First-principles data

GeSi₃O₈ (#65), -0.75% uniaxial strain along [010]
functional: HSE06+D3(BJ)
calculated minimum vertical band gap: 5.664 eV

GeSi₃ (#160), at 1.5 GPa
functional: optB86b-vdW
calculated minimum vertical band gap: 1.165 eV

ZrHf₃Se₈ (#111)
functional: HSE06@PBE
calculated minimum vertical band gap: 1.287 eV

AlGaIn₂O₆ (#187)
functional: PBEsol
calculated minimum vertical band gap: 1.930 eV

silicon carbide (#194)
functional: GLLB-SC
calculated minimum vertical band gap: 2.265 eV
experiment: SiC (cubic, F-43m): smallest direct gap 6.0 eV (300 K)

Na2ClBr (P4/mmm)
functional: HSE06@PBE
calculated minimum vertical band gap: 4.445 eV

PbSn₃O₄, two-dimensional crystal, +1.6% uniaxial strain in its plane, at right angles to a shortest lattice vector, other dimensions held
functional: HSE06@PBE
calculated minimum vertical band gap: 3.660 eV

anatase-type zirconium oxide
functional: LDA (VWN)
calculated minimum vertical band gap: 4.003 eV
experiment: ZrO2 (monoclinic, P21/c): smallest direct gap 5.3 eV (electron energy loss spectroscopy)